Formula & Space group & Functional & Remark & Result & expt. \\
\hline
β-GeS$_2$ & - & PBE0 & it relaxed far from the starting structure & lattice parameter a 6.814 angstrom; cell length b 16.408 angstrom; length of lattice vector c 13.433 angstrom; ∠(a, c) 91.85 degrees & a = 6.695, b = 16.037, c = 11.423 Å (monoclinic layered, single crystal, 300 K, single-crystal X-ray diffraction, on the paper's own axes) \\
H$_3$PO$_4$ & P2$_1$/c & vdW-DF3-opt2 & - & lattice parameter a 5.753 angstrom; cell length b 4.764 angstrom; length of lattice vector c 11.421 angstrom; ∠(a, c) 95.19 degrees & - \\
demicheleite-(I) (BiSI) & - & HSE06 & it relaxed far from the starting structure & lattice parameter a 8.800 angstrom; cell length b 4.173 angstrom; length of lattice vector c 11.039 angstrom & a = 8.46, b = 4.14, c = 10.15 Å (diffraction, on the paper's own axes) \\
Ba$_2$HgS$_5$ & Pnma & vdW-DF3-opt2 & - & lattice parameter a 12.161 angstrom; cell length b 8.575 angstrom; length of lattice vector c 8.309 angstrom & a = 12.19, b = 8.677, c = 8.371 Å (293 K, diffraction, on the paper's own axes) \\
rocksalt LiH & - & AM05 & - & lattice parameter a 4.005 angstrom & a = 4.1 Å \\
zircon TbVO$_4$ & - & MS2 & - & lattice parameter a 7.142 angstrom; length of lattice vector c 6.270 angstrom & a = 7.179, c = 6.324 Å (zircon) \\
BiMnO$_3$ & C2/c & LDA & - & lattice parameter a 9.355 angstrom; cell length b 5.372 angstrom; length of lattice vector c 9.499 angstrom; ∠(a, c) 108.12 degrees & a = 9.569, b = 5.602, c = 9.879 Å (single crystal, 4.8 K, single-crystal X-ray diffraction, on the paper's own axes) \\
skutterudite CeOs$_4$P$_{12}$ & - & HSE06 & - & lattice parameter a 8.052 angstrom & a = 8.075 Å (skutterudite) \\
tetragonal LaOCl & P4/nmm & PBE & - & lattice parameter a 4.133 angstrom; length of lattice vector c 6.993 angstrom & a = 4.119, c = 6.883 Å (298 K) \\
intermetallic SmPd2Al3 & P6/mmm & r²SCAN+rVV10 & - & lattice parameter a 5.391 angstrom; length of lattice vector c 4.206 angstrom & a = 5.397, c = 4.199 Å (single crystal, 20 K, single-crystal neutron diffraction) \\
rocksalt EuO & - & PBEsol & - & lattice parameter a 4.967 angstrom & a = 5.141 Å \\
aragonite-type PbCO$_3$ & - & revPBE & - & lattice parameter a 6.515 angstrom; cell length b 5.295 angstrom; length of lattice vector c 8.597 angstrom & a = 6.147, b = 5.183, c = 8.499 Å (diffraction, on the paper's own axes) \\
EuIrGe3 & I4mm & vdW-DF2 & - & lattice parameter a 4.647 angstrom; length of lattice vector c 10.411 angstrom & a = 4.43, c = 10.041 Å (tetragonal BaNiSn3-type, powder XRD) \\
chiolite (Na$_5$Al$_3$F$_{14}$) & - & OFR2 & - & lattice parameter a 6.945 angstrom; length of lattice vector c 10.358 angstrom & a = 7, c = 10.39 Å (chiolite, powder, 298 K, X-ray diffraction) \\
YNi$_2$B$_2$C & I4/mmm & PBE0 & - & lattice parameter a 3.542 angstrom; length of lattice vector c 10.162 angstrom & a = 3.529, c = 10.538 Å (300 K) \\
CsTbCdSe$_3$ & Cmcm & r²SCAN0 & - & lattice parameter a 4.278 angstrom; cell length b 16.099 angstrom; length of lattice vector c 11.171 angstrom & a = 4.261, b = 15.832, c = 11.11 Å (153 K, diffraction, on the paper's own axes) \\
pyrite-type ZnS$_2$ & - & PBE & - & lattice parameter a 6.001 angstrom & a = 5.954 Å (pyrite, synthesized under high pressure) \\
TeCl$_4$ & C2/c & LDA & - & lattice parameter a 16.281 angstrom; cell length b 10.154 angstrom; length of lattice vector c 14.553 angstrom; ∠(a, c) 116.78 degrees & - \\
MgBr$_2$ & P$\bar{3}$m1 & r²SCAN+rVV10 & - & lattice parameter a 3.828 angstrom; length of lattice vector c 6.262 angstrom & a = 3.83, c = 6.27 Å (CdI2 type (C6)) \\
ε-CoSi & - & B3LYP & - & lattice parameter a 4.422 angstrom & a = 4.447 Å (FeSi type (B20), X-ray diffraction) \\
KEuGeS$_4$ & P2$_1$ & PBEsol & - & lattice parameter a 6.589 angstrom; cell length b 6.503 angstrom; length of lattice vector c 8.673 angstrom; ∠(a, c) 107.67 degrees & - \\
chalcopyrite CuGaTe$_2$ & I$\bar{4}$2d & r²SCAN & - & lattice parameter a 6.046 angstrom; length of lattice vector c 12.029 angstrom & a = 6 Å (chalcopyrite, 300 K) \\
PrPt & Pnma & PBE & - & lattice parameter a 7.435 angstrom; cell length b 4.631 angstrom; length of lattice vector c 5.778 angstrom & - \\
Zr3Al & Pm-3m & AM05 & - & lattice parameter a 4.330 angstrom & a = 4.373 Å (L1_2) \\
Pd$_2$Al & Pnma & SCAN & - & lattice parameter a 5.394 angstrom; cell length b 4.046 angstrom; length of lattice vector c 7.762 angstrom & - \\
Mo$_3$Sb$_7$ & Im$\bar{3}$m & PBEsol & - & lattice parameter a 9.538 angstrom & a = 9.591 Å (Ir3Ge7 type) \\
CsCl-type HfRu & - & LAK & - & lattice parameter a 3.272 angstrom & a = 3.225 Å (diffraction) \\
α-Li$_2$O & - & PBE0 & - & lattice parameter a 4.568 angstrom & a = 4.619 Å (antifluorite) \\
thortveitite-type Mn$_2$P$_2$O$_7$ & C2/m & r²SCANh & - & lattice parameter a 6.620 angstrom; cell length b 8.557 angstrom; length of lattice vector c 4.544 angstrom; ∠(a, c) 102.72 degrees & a = 6.62, b = 8.578, c = 4.538 Å (powder, 296 K, X-ray diffraction, on the paper's own axes) \\
ferroelectric SrBi$_2$Nb$_2$O$_9$ & - & SCAN & - & lattice parameter a 24.898 angstrom; cell length b 5.551 angstrom; length of lattice vector c 5.568 angstrom & a = 25, b = 5.506, c = 5.506 Å (diffraction, on the paper's own axes) \\
Ti2AlC MAX phase & P63/mmc & PBE & - & lattice parameter a 3.066 angstrom; length of lattice vector c 13.746 angstrom & a = 3.04, c = 13.6 Å (MAX phase) \\
Gd$_4$GaSbS$_9$ & Aea2 & PBEsol & - & lattice parameter a 13.439 angstrom; cell length b 13.708 angstrom; length of lattice vector c 14.017 angstrom & a = 13.573, b = 13.896, c = 14.098 Å (293 K, diffraction, on the paper's own axes) \\